First-principles data

Sn2SbAuTe5 [P3m1] was studied in DFT (PBEsol), where its formation enthalpy equals -0.1 eV per atom.
TaTiSiGe [Pm, no. 6] (constrained to the ZrTiSiGe lattice) was studied in DFT (PBEsol), where its N(E) within ~0.2 eV of EF equals 0.606 states/eV per atom.
Within RPBE, CdCuO2 [P4/mmm] is found to have a mean atomic volume of 12 Å³/atom.
ordered MgTe0.5Se0.5 [P-6m2, no. 187] was studied in DFT (PBE), where its B0 equals 52 GPa.
cubic lanthanum aluminum oxide was studied in MACE-MPA-0 (machine-learned potential), where its Voigt–Reuss–Hill shear modulus equals 124.3 GPa, its polycrystalline Young's modulus (Hill) equals 309.1 GPa, its single-crystal elastic constant C11 equals 334.1 GPa, its single-crystal elastic constant C12 equals 133.6 GPa, its single-crystal elastic constant C44 equals 143.6 GPa and its ν_VRH equals 0.243.
Within DFT-LDA, ordered CsCl0.5Br0.5 [P4/mmm, no. 123] ((001) biaxial strain, ε = +2.4%) is found to have an elastic strain energy of 5.767 meV/atom and an average in-plane stress (tensile positive) of 1.105 GPa.
EuOs4Pb12 [Im-3, no. 204] was studied in PBE+U, where its total magnetic moment per atom equals 0.4 μB/atom.
Ga5InN6 [P3m1] was studied in r2SCAN0, where its calculated Eg^dir equals 2.798 eV.
Within DFT (PBEsol), GaAlP2 [R3m] (remark: without LO-TO splitting) is found to have a highest optical phonon frequency at Γ of 437 cm⁻¹.
Within rSCAN, Rb2SbNbO6 [Fm-3m, no. 225] is found to have a mean atomic volume of 13 Å³/atom.
Experiment gives unstrained SrHfO3 (orthorhombic perovskite, Pnma) a density of 7.6 g/cm³. Within r2SCAN meta-GGA, strontium hafnium oxide [P4/mbm, no. 127] (+1.5% [110] uniaxial strain) is found to have an a of 5.778 Å, a c lattice constant of 4.122 Å, a D_calc of 7.582 g/cm3, a mean distance to the closest neighbouring atom of 2.185 Å, a minimum first-shell distance around Sr of 2.646 Å and a longest center-to-vertex distance in the Sr coordination polyhedron of 2.889 Å.
In the lab, unstrained KO3Br (R3m) shows a static permittivity of 7.3 (298 K, at 2 MHz). KO3Br [R3m, no. 160] ((0001) in-plane biaxial strain of -3%, no out-of-plane cell relaxation) was studied in DFT (PBE), where its total (electronic + ionic) dielectric constant equals 6.
Within PET-MAD-S 1.6 (machine-learned potential), Ir2PtPdSi4 [Pm] is found to have a formation enthalpy of -0.7 eV per atom.
PtSe [F-43m, no. 216] was studied in SCAN (remark: doubtful: it includes the strain energy of another functional's geometry), where its relative energy E_rel (reference: P42/m structure) equals 394.5 meV/atom.
CuMnO2 [P-1, no. 2] was studied in LDA+U, where its total magnetic moment per atom equals 0.0 μB/atom.
Experimentally, Tl2ZnI4 (P21) has a volume of 38.66 Å³/atom (diffraction). Within PET-OMat-S (machine-learned potential), Tl2ZnI4 [P2_1, no. 4] is found to have a mean atomic volume of 43 Å³/atom.
Within DFT (PBEsol), Hf2TaTiO8 [Pm] is found to have a D_calc of 9.113 g/cm3, a mean distance to the closest neighbouring atom of 2.022 Å, an a of 5.298 Å, a b of 3.345 Å, a c lattice constant of 7.604 Å and a β (conventional cell) of 105.2 °.
Au4In7Sb [R3m] was studied in SevenNet-0 (machine-learned potential), where its Voigt–Reuss–Hill shear modulus equals 6.01 GPa, its polycrystalline Young's modulus (Hill) equals 17.30 GPa, its single-crystal elastic constant C11 equals 55.52 GPa, its single-crystal elastic constant C12 equals 41.41 GPa, its single-crystal elastic constant C13 equals 42.92 GPa and its single-crystal elastic constant C33 equals 56.58 GPa.
2H-ScCuO2 [P63/mmc] was studied in DFT (PBE), where its lowest optical-branch frequency at the BZ center (negative for an imaginary mode) equals 52.58 cm⁻¹ and its mean high-frequency relative permittivity equals 5.860.
A sheet of BiSbTe3 was studied in DFT (PBE), where its ionisation energy equals 5.2 eV.
ordered MoS1.5Te0.5 [Imm2, no. 44] was studied in PBE+D3(BJ), where its electron effective mass equals 0.64 m0.
Within r2SCAN meta-GGA, Al4PSb2As [Pmm2, no. 25] is found to have a calculated Eg^dir of 0.986 eV.
β-Ge3N4 [P63/m] (+2% biaxial strain in the (0001) plane, other dimensions held) was studied in r2SCAN+D3(BJ), where its electron effective mass equals 0.21 m0.
Within vdW-DF-C09, TaNbW2Te8 [P-6m2, no. 187] is found to have a calculated bandgap of 0.0 eV.